At the optB88-vdW level, BiSeCl in Pnma, #62 (under 6 GPa pressure) shows a calculated band gap of 1.10 eV.
According to LDA, Pb3Sn2S5 in C2/m, #12 (shear strain of +2.25% between the [100] and [010] directions) has an energy relative to the unstrained cell of 0.795 meV/atom and a shear stress of 0.456 GPa.
At the PBEsol level, AlBNAs in Pmm2, #25 (remark: without LO-TO splitting) shows a highest zone-center phonon frequency of 872 cm-1.
According to PBE+D3(BJ), chalcopyrite CdSiAs2 in I-42d (+4.5% biaxial strain in the (001) plane) has a volume of 24.6 Å³/atom.
According to LDA, Sn3S2Te in I4/mmm has a formation energy of -0.38 eV/atom.
At the PBEsol level, SnBi in Cmce, #64 (-2.25% uniaxial deformation along [010]) shows a density of states within about 0.2 eV of the Fermi level of 0.546 states/eV per atom.
At the PBE level, ScLuAlInO6 in R3, #146 (with the lattice vectors of ScGaAlInO6) shows a calculated smallest direct gap of 4.281 eV.
At the r2SCAN level, TaCr2 in P6_3/mmc, #194 (under 20 GPa pressure) shows a lowest optical phonon at the zone centre (negative if imaginary) of 92.87 cm⁻¹.
According to PBEsol, InGaO3 in Cm, #8 (+0.75% uniaxial deformation along [010]) has a volume of 12.1 Å³/atom. As measured, unstrained InGaO3 (P63/mmc) has a volume of 11.42 Å³/atom (diffraction).
At the PBE level, IrPd2NiGe2 in P-4m2, #115 (+2.4% uniaxial deformation along [100]) shows a volume of 15.0 Å³/atom.
At the PBE level, YInN2 in P4/mmm, #123 (+2% uniaxial deformation along [110]) shows a mean transverse strain of -0.487 %.
According to PBEsol, Cs2SiSe3 in C2/m, #12 has a calculated smallest direct gap of 2.237 eV.
According to LDA, ordered VS1.5Te0.5 in Imm2, #44 (with the lattice vectors of Mo2S3Te) has a density of states within about 0.4 eV of the Fermi level of 0.755 states/eV per atom, a spin polarisation near the Fermi level of -7.97 % and a largest spin moment on one atom of 0.499 μB.
At the r2SCAN level, KMgSb in P4/nmm, #129 (remark: without LO-TO splitting) shows a highest zone-center phonon frequency of 269 cm-1.
According to rev-vdW-DF2, ZrSnS3Se in P3m1, #156 (biaxially strained by -0.75% in the (0001) plane) has a volume of 23.4 Å³/atom.
At the MACE-MPA-0 (machine-learned potential) level, Hf2ZrSnO8 in R3m, #160 shows a lowest optical phonon at the zone centre (negative if imaginary) of 83.35 cm⁻¹.
At the PBEsol level, Na4BN2Cl in P4/mmm, #123 shows a calculated band gap of 1.14 eV.
At the PET-MAD-S 1.6 (machine-learned potential) level, HT-LiCoO2 (biaxially strained by -1% in the (11-20) plane) shows a lowest optical phonon at the zone centre (negative if imaginary) of 237.4 cm⁻¹.
According to EAM (force field), L10 PdPt has an energy relative to the R-3m order of 13.94 meV/atom.
According to PBE, PbFCl-type SrFCl has a volume of 20.5 Å³/atom. When it is measured, the volume is 19.74 Å³/atom (diffraction).
At the PET-OMAD-S (machine-learned potential) level, ordered Ni3Ge0.5Si0.5 in P4/mmm, #123 (biaxially strained by -3% in the (001) plane) shows an energy relative to the unstrained cell of 21.92 meV/atom and a mean in-plane stress, positive in tension of -11.70 GPa.
According to PBE, ordered Hf0.5Ti0.5Ge in Pmmn, #59 has a lattice constant a of 3.819 Å, a lattice constant b of 7.553 Å, a lattice constant c of 4.899 Å, a density of 8.734 g/cm³ and a mean distance to the nearest neighbour of 2.670 Å.
According to PBEsol, ordered AgCl0.8Br0.2 in C2/m, #12 (+3% (001) biaxial strain, out-of-plane dimension fixed) has an energy relative to the unstrained cell of 11.71 meV/atom and a mean in-plane stress, positive in tension of 2.879 GPa.
According to PET-OMAD-S (machine-learned potential), ordered Ba0.5Ca0.5Sb2 in Pm, #6 has a shear modulus (Hill average) of 20.37 GPa and a Young's modulus (Hill average) of 51.46 GPa.
According to r2SCAN+rVV10, ThTi2O6 in C2/c, #15 (+1% uniaxial deformation along [010]) (remark: doubtful) has a hole mass (harmonic mean over directions) of 2.322 m_e.
According to AM05, ScTaO4 in C2/m, #12 has a formation energy of -3.26 eV/atom.
At the GW (G0W0 from LDA) level, KCuTiN2 in P-4m2, #115 (biaxially strained by +0.5% in the (001) plane) shows a calculated band gap of 1.57 eV.
According to PBEsol, ordered GaP0.5As0.25Sb0.25 in Cm, #8 (remark: without LO-TO splitting) has a highest zone-center phonon frequency of 348 cm-1.
According to PBEsol, a nanosheet of ZrNCl (in-plane uniaxial ε = +1.5%, ⊥ shortest lattice translation, other dimensions kept constant) has a calculated smallest direct gap of 2.026 eV.
At the HSE06 level, SnHfSi2O8 in Pmmm, #47 shows a calculated smallest direct gap of 3.481 eV.
At the r2SCAN level, ordered Hf0.25Ti0.75Si in Pm, #6 shows a volume of 15.3 Å³/atom.
According to MACE-MPA-0 (machine-learned potential), ordered Ge0.5Si0.5O2 in P2_1, #4 has a volume of 15.9 Å³/atom.